DFT results

Experimentally, unstrained YN (Fm-3m) has a smallest direct gap of 1.45 eV (powder, optical absorption edge). DD-r2SCANH gives yttrium nitride (P6_3/mmc, No. 194) (+4.5% shear strain between [1-100] and [11-20]) a calculated minimum direct band gap of 2.230 eV.
HSE06 hybrid DFT predicts that wurtsalt ZnZrN2 (at 2.5 GPa) has a calculated minimum direct band gap of 3.876 eV.
In the lab, AgInO2 (R-3m) shows a smallest direct gap of 3.0 eV (3-layer polytype, powder, diffuse reflectance). M08-SO gives delafossite AgInO2 (R-3m) a calculated minimum direct band gap of 5.417 eV.
HSEsol gives AgCuCdSiTe4 (I-4) a calculated minimum direct band gap of 1.179 eV.
DFT (PBEsol) predicts that ordered Sn0.5Ge0.5O2 (I-4m2, No. 119) (at 10 GPa) has a calculated minimum direct band gap of 2.427 eV.
r2SCAN meta-GGA predicts that ordered PbZn2S2.5Se0.5 (R3m, No. 160) has a calculated minimum direct band gap of 1.027 eV.
DD-RSH-CAM gives CdBe3S3Se (Pmm2, No. 25) (+1.5% uniaxial strain along [100]) a calculated minimum direct band gap of 4.157 eV.
TASK predicts that titanium orthosilicate (C222_1, No. 20) (on the lattice of SnSiO4) has a calculated minimum direct band gap of 5.390 eV.